Simulation summary

We ran PBEsol on MgAl2O4 spinel (Fd-3m) (-2.4% biaxial strain in the (111) plane) (remark: without LO-TO splitting) and found that its highest phonon wavenumber at q = 0 (without LO–TO splitting) is 779 cm⁻¹. When unstrained MgAl2O4 (cubic spinel, Fd-3m) is measured, the highest zone-centre phonon is 782 cm⁻¹ (single crystal, Raman spectroscopy).
We ran r2SCAN on NaSbW2O8 (I-4) (remark: without LO-TO splitting) and found that its highest phonon wavenumber at q = 0 (without LO–TO splitting) is 905 cm⁻¹.
We ran r2SCAN on ZrV5O3 (P31m, #157) (at the lattice parameters of ZrAg5O3) (remark: without LO-TO splitting) and found that its highest phonon wavenumber at q = 0 (without LO–TO splitting) is 335 cm⁻¹.
When In2SSeTe (P21/m) (on the lattice of Sb2SSeTe) is calculated with rVV10 (remark: without LO-TO splitting), the highest phonon wavenumber at q = 0 (without LO–TO splitting) is 249 cm⁻¹.
When Z-phase TaCrN (P4/nmm, #129) (under biaxial strain of +1% in the (100) plane, other dimensions fixed) is calculated with PBEsol (remark: without LO-TO splitting), the highest phonon wavenumber at q = 0 (without LO–TO splitting) is 573 cm⁻¹.
We ran PET-MAD-S 1.6 (machine-learned potential) on LiZn2InO4 (I-42m, #121) (remark: without LO-TO splitting) and found that its highest phonon wavenumber at q = 0 (without LO–TO splitting) is 578 cm⁻¹.
We ran PBEsol on Cd3BeS3Te (R3m) (remark: without LO-TO splitting) and found that its highest phonon wavenumber at q = 0 (without LO–TO splitting) is 464 cm⁻¹.
When Nb2WMo (F-43m, #216) is calculated with PBEsol (remark: without LO-TO splitting), the highest phonon wavenumber at q = 0 (without LO–TO splitting) is 258 cm⁻¹.
When Sb2S2Se (R-3m) (-2.25% biaxial strain in the (0001) plane) is calculated with LDA (remark: doubtful: it relaxed to a cell whose proportions differ from the given one's by over 8%; without LO-TO splitting), the highest phonon wavenumber at q = 0 (without LO–TO splitting) is 292 cm⁻¹.
We ran PBEsol on Zn2SeTe (P3m1) (remark: without LO-TO splitting) and found that its highest phonon wavenumber at q = 0 (without LO–TO splitting) is 230 cm⁻¹.
When TiNi4Cu (F-43m, #216) (at the lattice parameters of ScNi4Cu) is calculated with HISS (remark: without LO-TO splitting), the highest phonon wavenumber at q = 0 (without LO–TO splitting) is 401 cm⁻¹.
When MgZrN2 (Pnma, #62) is calculated with r2SCAN (remark: without LO-TO splitting), the highest phonon wavenumber at q = 0 (without LO–TO splitting) is 735 cm⁻¹.
We ran PBEsol on LiZrSe2 (P-3m1, #164) (uniaxially strained by +1.5% along [0001]) (remark: without LO-TO splitting) and found that its highest phonon wavenumber at q = 0 (without LO–TO splitting) is 314 cm⁻¹.
When Ti2Rh (I4/mmm, #139) (uniaxially strained by -2% along [001]) is calculated with PET-MAD-S 1.6 (machine-learned potential) (remark: without LO-TO splitting), the highest phonon wavenumber at q = 0 (without LO–TO splitting) is 340 cm⁻¹.
When TaPd2 (I4/mmm, #139) is calculated with N12 (remark: without LO-TO splitting), the highest phonon wavenumber at q = 0 (without LO–TO splitting) is 209 cm⁻¹.
When NaLiTeO4 (I-4) (+1.6% uniaxial strain along [110]) is calculated with PET-OMAD-S (machine-learned potential) (remark: without LO-TO splitting), the highest phonon wavenumber at q = 0 (without LO–TO splitting) is 773 cm⁻¹.